DFT results

Formula	Symmetry	System	Theory	Remark	Result	measured
hexagonal ZnBaOTe	P63mc	-	evGW0	-	theoretical band gap 3.6 eV	-
monoclinic magnesium tin niobium oxide Mg15SnNb32O96	C2	-	r²SCAN	-	calculated density 5.02 g/cm^3; E_compound − E_competing phases 10 meV/atom; energy of cohesion 6.48 eV atom⁻¹	-
CdZnSi2As4	I-4	Cu on Zn's site	the study of a defect (r2SCAN, against HSE06's band edges)	-	formation energy of the defect with the Fermi level at mid-gap, under growth conditions that favour it -0.05 eV; E_form (lowest-energy defect site, midgap EF, growth conditions favouring the defect) -0.05 eV	-
hexagonal Zr2VRe3 intermetallic	P63/mmc	(10-10)-oriented surface	r²SCAN	-	surface energy 3.0 J/m^2	-
cubic cesium aluminum oxide CsAlO2	Fd-3m	-	r2SCAN+rVV10	-	splitting between the lowest and next conduction bands at the conduction band minimum 1.17 eV; minimum splitting between the top two valence bands near the VBM 0.00 eV; smallest principal effective mass of holes 1.95 m_0; maximum eigenvalue of the hole effective-mass tensor 1.95 m_0; magnitude of the exchange splitting of the valence band edge 0.00 eV; vertical energy spacing from the valence band edge to the next band below 0.79 eV	-
rhombohedral AlGeTe(0001) surface	R-3m	-	the study of adsorption in HSE06 (starting from r2SCAN+rVV10's structures)	at this coverage	E_ads(H) from HSE06 1.42 eV	-
tetragonal CaTiPd6 intermetallic	P4/mmm	(110)-oriented surface	r²SCAN	-	work function φ 4.0 eV	-
pyrochlore Y2Ge2O7	-	-	r2SCAN+rVV10	-	ΔEf -2.9 eV atom⁻¹	-
Ti7Si(CO3)16	P-1	-	r2SCANh	-	cell volume per atom 11 Å³/atom	-
Bi(N3)3	P-1	(010) surface	HSE06, as a correction to r2SCAN+rVV10	-	ionization energy I from DFT-HSE06 7.57 eV; EA (HSE06, most stable surface) 4.27 eV	-
MgPo	F-43m	-	r²SCAN	-	r2SCAN high-frequency relative permittivity 6.05	-
rhombohedral calcium indium bromide Ca3In2Br8	R-3m	-	a hybrid's calculation of manganese's light (HSE06 ΔSCF on r2SCAN+U's structure, scaled to measurement)	-	Mn²⁺ emission energy 2.025 eV	-
stannite GaZn2CuS4	-	-	r²SCAN	-	bulk modulus K 82 GPa	-
orthorhombic La5RhGa2 intermetallic	Pbam	-	revTPSS	-	cell volume per atom 28 Å³/atom	-
rocksalt YN	-	-	TASK	-	theoretical TASK lowest direct band gap minus fundamental band gap 0.42 eV	-
triclinic manganese tantalum oxide MnTaO4	P-1	-	r2SCAN+U	-	bulk modulus K 177 GPa	-
cubic Y31ZrAg32 intermetallic	Im-3m	-	r²SCAN	-	cell volume per atom 24 Å³/atom	-
ZrCu6Si2	P4/mmm	-	r²SCAN	-	shear modulus μ 56 GPa; tensile modulus 149 GPa	-
tetragonal barium strontium titanium oxide Ba7SrTi8O24	I4mm	-	r²SCAN	-	theoretical band gap 2.2 eV	-
tetragonal mercury beryllium telluride HgBeTe2	I-42d	substitutional germanium impurity at the tellurium site (Ge_Te)	r2SCAN+rVV10, against HSE06's band edges	-	donor ionisation energy (EC − ED) 1.83 eV; acceptor level above the VBM 0.43 eV; ionisation energy of the defect's deepest level with respect to the closer band edge 0.77 eV	-
PdTe2	P-3m1	-	r2SCAN+rVV10	-	cell volume per atom 24 Å³/atom	volume = 23.90 Å³/atom (113 K, diffraction)
tetragonal zirconium silicide Zr5Si4(113) surface	P41212	-	r²SCAN	-	surface energy 2.0 J/m^2	-
tetragonal strontium beryllium arsenide SrBe2As2(105) surface	I4/mmm	-	r2SCAN+rVV10	-	surface energy 0.7 J/m^2	-
cubic hafnium selenide Hf3Se4(110) surface	I4132	-	r2SCAN+rVV10	perhaps lowered by a distortion	surface energy 0.6 J/m^2	-